crystal & space group & system & functional & remark & result & observed \\
\hline
FeNi$_5$ & P$\bar{6}$2m & - & MEAM (force field) & - & C$_{44}$ 68.37 GPa; Poisson's ratio (Voigt–Reuss–Hill average) 0.303; isotropic aggregate V$_P$ 5.793 km s⁻¹; polycrystalline transverse sound velocity 3.079 km s⁻¹; θ$_D$ from the mean sound velocity 458.3 K & - \\
HfTa2Nb2 & C2/m & - & HSE06 & - & volume 18.8 Å³/atom & - \\
manganese(II) oxide (MnO) & Cmc2$_1$ & -3% biaxial strain in the (001) plane, other dimensions held & r2SCAN & - & magnetic moment 0.00 μ_B/atom & - \\
ScAlN2 & R3m & on the lattice of GaAlN2 & PBEsol & - & ⟨d$_{NN}$⟩ 1.882 Å; avg. NN distance at the Sc site (4 neighbors) 1.978 Å & - \\
TiIrRuCu & Pmmm & - & LDA & - & volume 13.1 Å³/atom & - \\
Mg$_2$Cd$_2$ZnTe$_5$ & R3m & - & HSE06 & - & formation energy -0.77 eV per atom & - \\
La$_3$PAs$_2$ & Immm & - & r²SCAN+SOC & - & formation energy -1.84 eV per atom & - \\
Al$_2$B & P6$_3$/mmc & - & SCAN+rVV10 & - & calculated band gap E$_g$ 0.00 eV & - \\
B2 RhIn & - & -0.8% biaxial strain in the (110) plane & LDA & - & volume 15.8 Å³/atom & unstrained RhIn (Pm-3m): volume 16.32 Å³/atom (diffraction) \\
Mo$_3$Bi & Pm$\bar{3}$n & - & WC & - & formation energy 0.52 eV per atom & - \\
ScAg$_2$Ga$_2$ & I4/mmm & - & HSE06 & without LO-TO splitting & highest Γ-point phonon frequency 260 cm-1 & - \\
W$_2$Ru$_6$AlGa$_3$ & I4mm & - & PET-MAD-S 1.6 (machine-learned potential) & - & volume 13.9 Å³/atom & - \\
NbSi4GeC4 & Cm & - & PET-OMat-S (machine-learned potential) & - & formation energy 0.14 eV per atom & - \\
Au$_2$B & Pnnm & - & HSE06 & - & formation energy 0.60 eV per atom & - \\
Hf$_3$NbN$_4$ & Pmm2 & - & SevenNet-0 (machine-learned potential) & - & isotropic shear modulus μ (Hill approximation) 118.6 GPa; Young's modulus E in the Hill approximation 311.2 GPa; Poisson's ratio (Voigt–Reuss–Hill average) 0.312; isotropic aggregate V$_P$ 6.000 km s⁻¹; polycrystalline transverse sound velocity 3.139 km s⁻¹; θ$_D$ from the mean sound velocity 459.2 K & - \\
Mo3Ge & P4/mmm & - & HISS & - & near-Fermi-level density of states (DOS, window half-width ≈ 0.2 eV) 0.519 states/eV per atom; mean magnitude of the group velocity on the Fermi surface 6.069 10⁵ m/s & - \\